Computed values

| Crystal | Symmetry | System | Method | Remark | Result | expt. |
|---|---|---|---|---|---|---|
| ordered Si<sub>2.5</sub>Ge<sub>1.5</sub>C | #5 | neutral antisite Ge on the Si sublattice (site 2 of 3), supercell of 30 atoms | HSE06 | - | computed widest DOS gap near the Fermi level E<sub>F</sub> 1.168 eV; computed E<sub>gap</sub> (HOMO-LUMO) 1.168 eV | - |
| Sc<sub>2</sub>AlN<sub>3</sub> | #129 | Pb substituting for Al, substituted fraction x = 1/8 | PBE | - | computed widest DOS gap near the Fermi level E<sub>F</sub> 0.201 eV; computed E<sub>gap</sub> (HOMO-LUMO) 0.000 eV | - |
| Cs<sub>2</sub>PtI<sub>6</sub> | #225 | Ga substituting for Pt, substituted fraction x = 1/4 | HSE06 | doubtful: the k-mesh, or the interpolation on it, may be too coarse | computed widest DOS gap near the Fermi level E<sub>F</sub> 0.751 eV; net spin magnetization integrated over the cell 1 μB; largest single-site spin moment (m<sub>max</sub>) 0.061 μB | undoped Cs2PtI6 (Fm-3m): optical gap = 1.3 eV (powder, UV-vis-NIR with integrating sphere) |
| ordered Mg<sub>0.5</sub>Zn<sub>0.5</sub>O | #156 | neutral O monovacancy (next to 1 Mg and 3 Zn), 36-atom supercell at -4.5% (0001) epitaxial strain | PBEsol | - | computed widest DOS gap near the Fermi level E<sub>F</sub> 2.302 eV; computed E<sub>gap</sub> (HOMO-LUMO) 2.302 eV | Mg0.5Zn0.5O (alloy): band gap = 4.5 eV (film) |
| ordered Mg<sub>0.5</sub>Zn<sub>0.5</sub>Se | #156 | - | HSE06 | - | computed widest DOS gap near the Fermi level E<sub>F</sub> 2.833 eV; computed E<sub>gap</sub> (HOMO-LUMO) 2.833 eV | - |
| HfTiO4 | P21212 | neutral Hf vacancy, 24-atom cell | PBE0 | doubtful | computed widest DOS gap near the Fermi level E<sub>F</sub> 2.586 eV | HfTiO4 (orthorhombic, Pbcn): optical gap = 3.42 eV (film, annealed, indirect allowed transition, XPS Hf:Ti 0.38:0.62, optical absorption) |
| GeBiSbSe<sub>4</sub> | #160 | - | rev-vdW-DF2 | - | computed widest DOS gap near the Fermi level E<sub>F</sub> 0.333 eV; computed E<sub>gap</sub> (HOMO-LUMO) 0.333 eV | - |
| Si<sub>3</sub>C<sub>5</sub> | #215 | B substituting for Si, substituted fraction x = 1/12 | LDA | - | computed widest DOS gap near the Fermi level E<sub>F</sub> 1.333 eV; computed E<sub>gap</sub> (HOMO-LUMO) 0.000 eV | - |
| LiCu<sub>3</sub>I<sub>4</sub> | #215 | Se substituting for I, substituted fraction x = 1/16 | r²SCAN | - | computed widest DOS gap near the Fermi level E<sub>F</sub> 2.188 eV; computed E<sub>gap</sub> (HOMO-LUMO) 0.000 eV | - |
| LaGaSc<sub>2</sub>O<sub>6</sub> | #146 | - | r²SCAN | - | computed widest DOS gap near the Fermi level E<sub>F</sub> 4.861 eV; computed E<sub>gap</sub> (HOMO-LUMO) 4.861 eV | - |
| ordered Si<sub>0.5</sub>Ge<sub>0.5</sub> | #44 | - | HSE03 | - | computed widest DOS gap near the Fermi level E<sub>F</sub> 0.397 eV; computed E<sub>gap</sub> (HOMO-LUMO) 0.397 eV | Si0.5Ge0.5 (alloy, amorphous): optical gap = 1.45 eV (film, hydrogenated a-Si,Ge:H, about 50 at.% Ge, glow discharge, Tauc plot) |
| Si<sub>2</sub>CO<sub>6</sub> | #5 | - | HSE06@PBE | - | computed widest DOS gap near the Fermi level E<sub>F</sub> 8.444 eV; computed E<sub>gap</sub> (HOMO-LUMO) 8.444 eV | - |
| InGa3S4 | P3m1 | Sb substituting for S (site 1 of 4), 1 in 16 | HSE06+D3(BJ) | doubtful | computed widest DOS gap near the Fermi level E<sub>F</sub> 1.075 eV; net spin magnetization integrated over the cell 0.000 μB; largest single-site spin moment (m<sub>max</sub>) 0.000 μB | - |
| CdInAlO<sub>4</sub> | #8 | neutral antisite Al on the In sublattice, -1.6% biaxial strain in the (11-20) plane of the ordered structure, 28-atom supercell | r²SCAN | - | computed widest DOS gap near the Fermi level E<sub>F</sub> 1.488 eV; computed E<sub>gap</sub> (HOMO-LUMO) 1.488 eV | - |
| gamma-Si<sub>3</sub>N<sub>4</sub> | - | C substituting for N, dopant: C, 12.5% | WC | - | computed widest DOS gap near the Fermi level E<sub>F</sub> 1.889 eV; computed E<sub>gap</sub> (HOMO-LUMO) 0.000 eV | undoped Si3N4 (cubic spinel, Fd-3m): band gap = 4.8 eV (powder, soft X-ray absorption and emission spectroscopy) |
| Cu<sub>2</sub>Ga<sub>2</sub>SSe<sub>3</sub> | #5 | - | HSE06 | - | computed widest DOS gap near the Fermi level E<sub>F</sub> 1.317 eV; computed E<sub>gap</sub> (HOMO-LUMO) 1.317 eV | CuGaS0.5Se1.5 (alloy, I-42d): optical gap = 1.67 eV (absorption) |